Within DFT (LDA), AuFeTe2 (P-6m2) (2 GPa) is found to have a DOS near EF (about ±0.4 eV) of 1.022 states/eV per atom, a spin polarisation in the vicinity of the Fermi level of -58.83 % and a largest on-site spin moment of 2.874 μB.

Within PET-OMAD-S (machine-learned potential), ZrS2 (Pca21) (uniaxial strain ε = -1.5% along [100]) is found to have an average volume per atom of 19 A^3/atom.

Within PET-OMat-S (machine-learned potential), 3C-SiC (+3% biaxial strain in (001), no Poisson relaxation) is found to have a lowest ω_opt(Γ) (< 0 if imaginary) of 722.8 1/cm.

LiBeAs (P4/nmm) (biaxial ε∥ = +2.25%, (110) plane) was studied in PBE+D3, where its direction-averaged in-plane stress σip (positive for tension) equals 1.864 GPa.

As measured, Cs2NaLaCl6 (Fm-3m) has a formation enthalpy of -2391 kJ/mol (ideal cryolite (elpasolite), cubic, single crystal, 298 K, solution calorimetry with thermochemical cycle). Within r²SCAN+rVV10, elpasolite Cs2NaLaCl6 (remark: doubtful: it includes the strain energy of another functional's geometry) is found to have a formation energy per atom of -2.5 eV atom⁻¹.

Experiment gives Pd (Fm-3m) a volume of 14.71 Å³/atom (diffraction). fcc Pd was studied in DFT-r2SCAN, where its average volume per atom equals 15 A^3/atom.

Within PET-MAD-S 1.6 (machine-learned potential), WTiSi2 (Pm) (uniaxial ε_[100] = +1.6%, ε⊥ = 0) (remark: doubtful: it relaxed to a cell whose proportions differ from the given one's by over 8%) is found to have a strain energy of 4.501 meV/atom and a longitudinal stress in uniaxial tension (+) or compression (−) of 6.093 GPa.

Cs2PdAs2 (Cmcm) was studied in DFT-r2SCAN, where its average volume per atom equals 34 A^3/atom.

Within PET-OMat-S (machine-learned potential), Ru2MoNi (P2/m) (remark: without LO-TO splitting) is found to have an ω_max(Γ) of 264 1/cm.

Within DFT-PBE, Ti2NbVO8 (Pmmm) (-1% biaxial strain in the (001) plane) is found to have a DOS near EF (about ±0.4 eV) of 0.412 states/eV per atom, a spin polarisation in the vicinity of the Fermi level of 58.40 %, a largest on-site spin moment of 1.057 μB, a strain energy of 3.924 meV/atom and a direction-averaged in-plane stress σip (positive for tension) of -5.682 GPa.

Within LDA+SOC, LaScTe3 (P3m1) is found to have an electron effective mass m* of 1.77 m_0.

cubic perovskite RbTaO3 was studied in MACE-MPA-0 (machine-learned potential), where its ΔE relative to Amm2 equals 2.99 meV/atom.

Within HSE06@PBE, a two-dimensional structure of InCl is found to have a theoretical smallest valence-to-conduction band gap at the same k-point of 3.534 eV.

Within DFT (LDA), Cs2PbSnI6 (P4/m) (remark: without LO-TO splitting) is found to have an ω_max(Γ) of 119 1/cm.

Within DFT-r2SCAN, Rb2CdCoF6 (Cmmm) is found to have a largest on-site spin moment of 2.760 μB.

As measured, Ga0.75Al0.25As (alloy, F-43m) has a band gap of 1.81 eV (film, 300 K, direct, reflectivity). Within GW (G0W0 from PBE), Ga3AlAs4 (P3m1) is found to have a theoretical smallest valence-to-conduction band gap at the same k-point of 1.407 eV.

Within PW91, NiCu3 (Cmmm) (remark: doubtful: it includes the strain energy of another functional's geometry) is found to have a formation energy per atom of 0.0 eV atom⁻¹.

As measured, unstrained AgNO2 (Imm2) has a volume of 14.10 Å³/atom (diffraction). Within PET-MAD-S 1.6+D3(BJ) (machine-learned potential), AgNO2 (Imm2) (uniaxial strain ε = -1.2% along [100]) is found to have an average volume per atom of 13 A^3/atom.

In experiments on unstrained BN (hexagonal, P63/mmc), the band gap is 6.4 eV (approximate). BN (Fmm2) (-2.4% uniaxial strain along [100]) was studied in GW (G0W0 from PBE), where its theoretical bandgap energy equals 4.9 eV.

ZnAl2S2Se2 (Cmm2) was studied in SevenNet-0+D3(BJ) (machine-learned potential), where its average volume per atom equals 22 A^3/atom.

Within GFN1-xTB (tight binding), CSi9 (Cm) (-1.2% uniaxial strain along [001]) is found to have a strain energy of 1.491 meV/atom and a longitudinal stress in uniaxial tension (+) or compression (−) of -2.046 GPa.

Mo3Fe3Ga2C2 (P-4m2) was studied in WC, where its magnetization M equals 0.5 μ_B/atom.

K2SeBr6 (Fm-3m) (+0.5% uniaxial strain along [110]) was studied in PBE0, where its theoretical smallest valence-to-conduction band gap at the same k-point equals 3.433 eV.

Sn2CGe (R3m) was studied in DFT-PBE, where its DOS near EF (about ±0.2 eV) equals 0.191 states/eV per atom.